Computed values

[r²SCAN] alpha-tellurium(IV) oxide (space group P41212, tetragonal): n (E ⊥ c) = 2.191, index of refraction for c-polarized light = 2.332; vs experimental value: refractive index = 2.258 (tetragonal, single crystal, at 632.8 nm, in the basal plane), refractive index = 2.4088 (alpha-TeO2 (paratellurite), single crystal, at 639 nm, along c)
[r2SCAN and r2SCAN+rVV10] ordered Cd0.8Zn0.2Te (space group R3m, rhombohedral): n (E ⊥ c) = 2.755, index of refraction for c-polarized light = 2.763
[r2SCAN and r2SCAN+rVV10] CaAg2SiTe4 (space group I-42m, tetragonal): n (E ⊥ c) = 2.731, index of refraction for c-polarized light = 2.736
[r²SCAN] Zn2SnS4 (space group I-42m, tetragonal): n (E ⊥ c) = 2.358, index of refraction for c-polarized light = 2.420
[r²SCAN] NaHg2O2I (space group P6222, hexagonal): n (E ⊥ c) = 2.274, index of refraction for c-polarized light = 2.055
[r²SCAN] tetragonal TmAgTe2: n (E ⊥ c) = 3.185, index of refraction for c-polarized light = 3.051
[r²SCAN] Cu3TaTeSe3 (space group R3m, rhombohedral): n (E ⊥ c) = 2.642, index of refraction for c-polarized light = 2.677
[r²SCAN] NaSm3SiS7 (space group P63, hexagonal): n (E ⊥ c) = 2.504, index of refraction for c-polarized light = 2.524